hexagonal calcium nickel boride (CaNi4B) (P6/mmm, no. 191) by DFT (PBEsol) => ρ_calc 6.57 g/cm³, decomposition energy (negative if stable) -7 meV per atom, total DOS at the Fermi energy 0.50 per eV per atom
wurtzite magnesium telluride by an optimally tuned hybrid (PBE-based) => optimally tuned αSR 43.2 %, second central moment of the Wannier function used in the tuning procedure 2.92 Å²
rhombohedral strontium molybdenum oxide (Sr3MoO6) (R-3, no. 148) by hybrid DFT (HSE06) => calculated energy band gap 3.94 eV
tetragonal Ba2Cu2CoO2S2 (I4/mmm, no. 139) by DFT (r2SCAN) => formation energy per atom -1.54 eV atom⁻¹
orthorhombic calcium thorium arsenide (CaTh2As3) (Immm, no. 71) by r2SCAN+rVV10 => total magnetic moment per atom 0.00 μB per atom
monoclinic tantalum niobium selenide (TaNbSe3) (P2_1/m, no. 11), (10-1) facet by DFT (r2SCAN) => work function 4.61 eV
rhombohedral intermetallic Co3In2 (R-3m, no. 166) by DFT (r2SCAN) (remark: the magnetic order is undecided) => total magnetic moment per atom 0.91 μB per atom
triclinic Fe2GeO5 (P-1, no. 2) by DFT (r2SCAN) => ρ_calc 4.98 g/cm³, decomposition energy (negative if stable) 54 meV per atom, cohesive energy (E_coh) 5.11 eV atom⁻¹
Pb5V3O12F (P63/m) by hybrid DFT (HSE06) => calculated Eg^dir 4.25 eV
monoclinic zirconium tantalum telluride (Zr2TaTe6) (C2/m, no. 12) by optB86b-vdW => formation energy per atom -0.69 eV atom⁻¹
Ba2MgMoO6 (Fm-3m) by r2SCAN+U => atomic volume 13.3 A^3/atom
rhombohedral intermetallic Sr2Mg2Ga15 (R-3m, no. 166) by DFT (r2SCAN) => atomic volume 19.7 A^3/atom
cubic cadmium beryllium telluride (Cd3BeTe4) (P-43m, no. 215) by an optimally tuned hybrid (PBE-based) => optimally tuned αSR 33.8 %, second central moment of the Wannier function used in the tuning procedure 3.52 Å²
rhombohedral CaGeF6 (R-3, no. 148) by hybrid DFT (HSE06) => calculated Eg^dir 9.01 eV
α-manganese(III) oxide (Ia-3, no. 206) by DFT (r2SCAN) => ρ_calc 5.02 g/cm³, cohesive energy (E_coh) 5.07 eV atom⁻¹, total DOS at the Fermi energy 0.36 per eV per atom; vs observed: density 5.032 g/cm³ (bixbyite, Tl2O3 type, 298 K, X-ray density), cohesive energy 2267.9 kJ/mol (enthalpy of atomisation at 298 K)
cubic mercury cadmium telluride (Hg3CdTe4) (P-43m, no. 215) by HSEsol => atomic volume 34.0 A^3/atom
monoclinic molybdenyl nitrate (P2_1/c, no. 14) by GLLB-SC => calculated Eg (GLLB-SC) 4.78 eV
hexagonal titanium molybdenum nitride (TiMoN2) (P6_3/mmc, no. 194), (10-10) facet by DFT (r2SCAN) => work function 4.43 eV
monoclinic Ti32C16N16S (Cm, no. 8), spin polarization neglected by DFT (r2SCAN) => atomic volume 9.9 A^3/atom
tetragonal BaGdCuO2(BO3) (P4bm, no. 100) by DFT (r2SCAN) => atomic volume 12.4 A^3/atom
orthorhombic yttrium magnesium germanide (Y2MgGe2) (Cmmm, no. 65) by DFT (r2SCAN) => ρ_calc 4.96 g/cm³, decomposition energy (negative if stable) 178 meV per atom, cohesive energy (E_coh) 4.24 eV atom⁻¹, total DOS at the Fermi energy 0.33 per eV per atom
tetragonal barium magnesium silicide (BaMg4Si3) (P4/mmm, no. 123) by DFT (PBEsol) => rigidity modulus 44 GPa, Young's modulus (Y) 104 GPa
tetragonal intermetallic Cs3Pd2Hg7 (I4/mmm, no. 139) by DFT (r2SCAN) => total magnetic moment per atom 0.00 μB per atom
V3B2 (P4/mbm) by r2SCAN, at 300 K with vibrations => r2SCAN volume at 300 K including vibrational effects 9.86 A^3/atom; vs observed: volume 10.02 Å³/atom (diffraction)